Calculated properties

| formula | space group | case | method | remark | result | experiment |
|---|---|---|---|---|---|---|
| InRhU | P-62m, #189 | - | DFT-PBEsol | - | volume 20.0 Å³/atom | - |
| CrCo3 | I4/mmm | - | PBEsol+SOC | doubtful | magnetic moment 0.38 μB/atom | - |
| Cu4Si | I4/m, #87 | under uniaxial strain of +0.5% in the [110] direction | DFT-r2SCAN | - | lattice constant c 3.658 Å; density 8.091 g/cm³; mean distance to the nearest neighbour 2.474 Å; shortest distance from Cu to its first shell of neighbours 2.471 Å; longest distance from Cu to its first shell of neighbours 2.572 Å | unstrained Cu4Si (phase not stated): density 7.53 g/cm³ |
| CrNi6Rh | Fmmm, #69 | - | MACE-MPA-0 (machine-learned potential) | - | shear modulus (Hill average) 94.42 GPa; Young's modulus (Hill average) 244.9 GPa; Poisson's ratio (Hill average) 0.297; longitudinal speed of sound in a polycrystal 5.993 km/s; transverse speed of sound in a polycrystal 3.221 km/s; elastic Debye temperature 473.5 K | - |
| θ-Ni2Si | P63/mmc | - | WC | - | density of states within about 0.2 eV of the Fermi level 0.554 states/eV per atom | - |
| A15 V3Si | Pm-3n | -0.75% uniaxial strain along [111] | vdW-DF2 | - | calculated band gap 0.00 eV | unstrained V3Si (Pm-3n): band gap 0 eV (a metal, no gap) |
| MnFe6Al5 | Cmmm | -3% biaxial strain in the (001) plane | DFT-PBEsol | - | density of states within about 0.4 eV of the Fermi level 1.194 states/eV per atom; largest spin moment on one atom 1.686 μB; mean in-plane stress, positive in tension -9.745 GPa | - |
| γ-lead tetragermanate | - | - | MACE-MPA-0 (machine-learned potential) | - | formation energy -1.75 eV/atom | - |
| GeHfRu | P-62m, #189 | - | PET-OMat-S (machine-learned potential) | - | formation energy -0.73 eV/atom | - |
| H6Rb2Si | Fm-3m, #225 | - | DFT-r2SCAN | - | formation energy -0.26 eV/atom | - |
| HfInZr4 | P4/mmm, #123 | - | DFT-PBEsol | - | bulk modulus 100 GPa | - |
| Pb4Fe3O8Cl | P4/mmm | at 12 GPa | mBEEF | - | density of states within about 0.4 eV of the Fermi level 0.180 states/eV per atom; spin polarisation near the Fermi level -60.10 %; largest spin moment on one atom 3.999 μB | Pb4Fe3O8Cl (P4/mmm): ordered moment 3.94 μB (for Fe, at 10 K, by neutron diffraction, on a powder) |
| VOBr2 (vanadium oxydibromide) | Immm, #71 | collinear AFM, moments changing sign from one (001) plane to the next | r2SCAN+D3(BJ) | - | volume 20.9 Å³/atom | - |
| Al2C3W5 | R-3m, #166 | - | PET-OMat-S (machine-learned potential) | - | lowest optical phonon at the zone centre (negative if imaginary) 43.95 cm⁻¹ | - |
| Be4NaSb3 | R-3m, #166 | - | SCAN+rVV10 | - | formation energy 0.11 eV/atom | - |
| Ca2O10P2U | C2/m, #12 | - | DFT-r2SCAN | - | volume 12.9 Å³/atom | - |
| C40 tantalum digermanide | - | - | DFT-HSE06 | - | density of states within about 0.2 eV of the Fermi level 0.308 states/eV per atom | - |
| Ag3Al2Cu3Ni2 | Pm, #6 | - | DFT (LDA) | doubtful: it includes the strain energy of another functional's geometry | formation energy 0.09 eV/atom | - |
| SO2 (sulfur dioxide) | Fm-3m, #225 | - | vdW-DF2 | - | energy relative to the Aea2 structure 1330 meV/atom | - |
| HgMg4PbSe4Te2 | Cm, #8 | ε_biax = -1.5% in the (010) plane | DFT-r2SCAN | - | volume 30.3 Å³/atom | - |
| LaPd2Sb | Fm-3m, #225 | - | PBEsol+SOC | - | density of states within about 0.2 eV of the Fermi level 0.375 states/eV per atom; mean Fermi velocity 5.200 10⁵ m/s | - |
| FeHf3Rh2 | P4/mmm, #123 | ε_biax = +1.2% in the (001) plane | MACE-MPA-0 (machine-learned potential) | - | energy relative to the unstrained cell 2.131 meV/atom; mean in-plane stress, positive in tension 1.725 GPa | - |
| In2O (indium suboxide) | Imma, #74 | - | N12 | - | calculated band gap 0.00 eV | - |
| Al7Sb5As2 | R3m | -2% biaxial strain in the (0001) plane | DFT-PBEsol | - | volume 26.7 Å³/atom | - |
| FLiSeSr | P4/nmm, #129 | - | DFT-PBEsol | - | lattice constant a 4.071 Å; lattice constant c 8.981 Å; density 4.295 g/cm³; mean distance to the nearest neighbour 2.507 Å | - |
| Cu5PtTaTi | Pmm2, #25 | ε_biax = -3.6% in the (001) plane | DFT-r2SCAN | doubtful | energy relative to the unstrained cell 27.13 meV/atom | - |
| BaNbP2 | R-3m, #166 | - | DFT-r2SCAN | - | formation energy -0.94 eV/atom | - |
| In4N2PSb | Amm2 | - | DFT-r2SCAN | - | volume 22.1 Å³/atom | - |
| Sc5InN6 | P4/mmm | -3% biaxial strain in the (001) plane, other dimensions held | HSEsol | - | calculated band gap 0.97 eV | - |
| Fe3Ni5 | P4/mmm | at 3 GPa | SevenNet-l3i5 (machine-learned potential) | - | volume 11.1 Å³/atom | - |
| CaHfN2 | I41/amd, #141 | - | PET-MAD-S 1.6 (machine-learned potential) | - | volume 12.8 Å³/atom | - |
| Br4KOOs | C2/m, #12 | - | vdW-DF-cx | - | volume 24.7 Å³/atom | - |